DFT results

When rhombohedral Bi₂TeZn in R3m is calculated with rev-vdW-DF2, the elastic constant C44 is 10.53 GPa and the Poisson's ratio (Hill average) is 0.305.
When tetragonal Cu₂HfZn in P4/mmm is calculated with HSE, the elastic constant C44 is 57.49 GPa.
We ran PET-OMAD-S (machine-learned potential) on hexagonal BCaMg₂N₃ in P6₃/mmc and found that its elastic constant C44 is 11.59 GPa, its Poisson's ratio (Hill average) is 0.380, its longitudinal speed of sound in a polycrystal is 7.010 km/s, its transverse speed of sound in a polycrystal is 3.086 km/s and its elastic Debye temperature is 428.5 K.
When YZrCo2 in P4/mmm is calculated with MACE-MPA-0 (machine-learned potential), the elastic constant C44 is 32.98 GPa, the Poisson's ratio (Hill average) is 0.330, the longitudinal speed of sound in a polycrystal is 4.843 km/s, the transverse speed of sound in a polycrystal is 2.439 km/s and the elastic Debye temperature is 313.2 K.
We ran PET-OMat-S (machine-learned potential) on Sc4Ag2HgAl in R-3m and found that its elastic constant C44 is 28.16 GPa, its Poisson's ratio (Hill average) is 0.321, its longitudinal speed of sound in a polycrystal is 4.372 km/s, its transverse speed of sound in a polycrystal is 2.246 km/s and its elastic Debye temperature is 273.1 K.
We ran r²SCAN on cubic Ag₂AlY in Fm3̄m and found that its elastic constant C44 is 27.20 GPa, its Poisson's ratio (Hill average) is 0.391, its longitudinal speed of sound in a polycrystal is 4.152 km/s, its transverse speed of sound in a polycrystal is 1.754 km/s and its elastic Debye temperature is 218.9 K.
When Ca4ZnCd in P4/nmm is calculated with PET-MAD-S 1.6 (machine-learned potential), the elastic constant C44 is 20.02 GPa, the Poisson's ratio (Hill average) is 0.222, the longitudinal speed of sound in a polycrystal is 4.002 km/s, the transverse speed of sound in a polycrystal is 2.393 km/s and the elastic Debye temperature is 249.2 K.
When rhombohedral Al₂C₃Mn₅ in R3̄m is calculated with PET-OMat-S (machine-learned potential), the elastic constant C44 is 88.41 GPa, the Poisson's ratio (Hill average) is 0.265, the longitudinal speed of sound in a polycrystal is 7.086 km/s, the transverse speed of sound in a polycrystal is 4.005 km/s and the elastic Debye temperature is 603.2 K.
When tetragonal Ta₄Ti₅V in P4/mmm is calculated with MACE-MPA-0 (machine-learned potential), the elastic constant C44 is 40.70 GPa, the Poisson's ratio (Hill average) is 0.426, the longitudinal speed of sound in a polycrystal is 4.045 km/s, the transverse speed of sound in a polycrystal is 1.449 km/s and the elastic Debye temperature is 190.6 K.
We ran PET-OMat-S (machine-learned potential) on GaAl2Sb3 in P3m1 and found that its elastic constant C44 is 24.04 GPa, its Poisson's ratio (Hill average) is 0.247, its Vickers hardness (empirical estimate) is 4.211 GPa, its longitudinal speed of sound in a polycrystal is 4.303 km/s, its transverse speed of sound in a polycrystal is 2.494 km/s and its elastic Debye temperature is 264.7 K.
We ran SevenNet-0 (machine-learned potential) on LaMgBi2 in I4/mmm and found that its elastic constant C44 is 13.59 GPa, its Poisson's ratio (Hill average) is 0.323, its longitudinal speed of sound in a polycrystal is 2.779 km/s, its transverse speed of sound in a polycrystal is 1.421 km/s and its elastic Debye temperature is 152.5 K.
When Au7Ni in I4/mmm is calculated with PET-OMat-S (machine-learned potential), the elastic constant C44 is 24.30 GPa, the Poisson's ratio (Hill average) is 0.448, the longitudinal speed of sound in a polycrystal is 3.033 km/s, the transverse speed of sound in a polycrystal is 0.933 km/s and the elastic Debye temperature is 122.9 K.
We ran SevenNet-0 (machine-learned potential) on tetragonal MgOs₂Ta in P4/mmm (remark: doubtful: it relaxed to a cell whose proportions differ from the given one's by over 8%) and found that its elastic constant C44 is 61.87 GPa, its Poisson's ratio (Hill average) is 0.368, its longitudinal speed of sound in a polycrystal is 4.071 km/s, its transverse speed of sound in a polycrystal is 1.860 km/s and its elastic Debye temperature is 245.0 K.
We ran PET-OMAD-S (machine-learned potential) on Nb5Pd in P4/mmm and found that its elastic constant C44 is 32.82 GPa, its Poisson's ratio (Hill average) is 0.400, its longitudinal speed of sound in a polycrystal is 4.764 km/s, its transverse speed of sound in a polycrystal is 1.945 km/s and its elastic Debye temperature is 254.3 K.
When hexagonal AgLiP₂Sr₂ in P6̄m2 (in the unit cell of LiBa₂AgP₂) is calculated with SOGGA11, the elastic constant C44 is 20.52 GPa, the Poisson's ratio (Hill average) is 0.171, the longitudinal speed of sound in a polycrystal is 4.083 km/s, the transverse speed of sound in a polycrystal is 2.573 km/s and the elastic Debye temperature is 282.7 K.
When Sr2ErPt4Si3 in P-4m2 is calculated with PET-OMat-S (machine-learned potential), the elastic constant C44 is 33.66 GPa, the Poisson's ratio (Hill average) is 0.380, the longitudinal speed of sound in a polycrystal is 3.702 km/s, the transverse speed of sound in a polycrystal is 1.629 km/s and the elastic Debye temperature is 200.7 K.
When rhombohedral Cr₃Te₄ in R3̄ is calculated with GGA-PBEsol, the elastic constant C44 is 34.72 GPa, the Poisson's ratio (Hill average) is 0.339, the longitudinal speed of sound in a polycrystal is 3.253 km/s, the transverse speed of sound in a polycrystal is 1.604 km/s and the elastic Debye temperature is 192.2 K.
We ran MACE-MPA-0 (machine-learned potential) on tetragonal MnPd₂Pt₉ in P4/mmm and found that its elastic constant C44 is 86.71 GPa, its Poisson's ratio (Hill average) is 0.365, its longitudinal speed of sound in a polycrystal is 4.198 km/s, its transverse speed of sound in a polycrystal is 1.934 km/s and its elastic Debye temperature is 260.6 K.
We ran r²SCAN on cubic TaTiW₂ in Fm3̄m and found that its elastic constant C44 is 62.08 GPa, its Poisson's ratio (Hill average) is 0.375, its longitudinal speed of sound in a polycrystal is 4.528 km/s, its transverse speed of sound in a polycrystal is 2.022 km/s and its elastic Debye temperature is 267.2 K.
When Ti2Se in P63/mmc (on the lattice of Hf2Se) is calculated with PET-MAD-S 1.6 (machine-learned potential), the elastic constant C44 is 50.26 GPa, the Poisson's ratio (Hill average) is 0.172, the longitudinal speed of sound in a polycrystal is 5.306 km/s, the transverse speed of sound in a polycrystal is 3.340 km/s and the elastic Debye temperature is 397.7 K.
We ran PET-OMat-S (machine-learned potential) on SrAuNi4 in P-6m2 and found that its elastic constant C44 is 56.70 GPa, its Poisson's ratio (Hill average) is 0.304, its longitudinal speed of sound in a polycrystal is 4.379 km/s, its transverse speed of sound in a polycrystal is 2.323 km/s and its elastic Debye temperature is 306.9 K.
When tetragonal GeNi₆Ta in P4/mmm is calculated with PET-OMat-S (machine-learned potential), the elastic constant C44 is 101.8 GPa, the Poisson's ratio (Hill average) is 0.313, the longitudinal speed of sound in a polycrystal is 5.376 km/s, the transverse speed of sound in a polycrystal is 2.806 km/s and the elastic Debye temperature is 409.7 K.
When trigonal Hg₂Mg₄S₃Se₃ in P3m1 is calculated with MACE-MPA-0+D3(BJ) (machine-learned potential), the elastic constant C44 is 13.33 GPa, the Poisson's ratio (Hill average) is 0.365, the longitudinal speed of sound in a polycrystal is 4.038 km/s, the transverse speed of sound in a polycrystal is 1.860 km/s and the elastic Debye temperature is 212.1 K.
When bcc wolfram is calculated with r²SCAN, the elastic constant C44 is 151.9 GPa, the Poisson's ratio (Hill average) is 0.285, the longitudinal speed of sound in a polycrystal is 5.279 km/s, the transverse speed of sound in a polycrystal is 2.896 km/s and the elastic Debye temperature is 382.2 K. When it is measured, the C44 is 151.4 GPa (single crystal), the Poisson's ratio is 0.27 (polycrystal, 298 K), the longitudinal speed of sound is 5174 m/s, the transverse speed of sound is 2.89 km/s (polycrystal, 295 K) and the Debye temperature is 315 K (average value).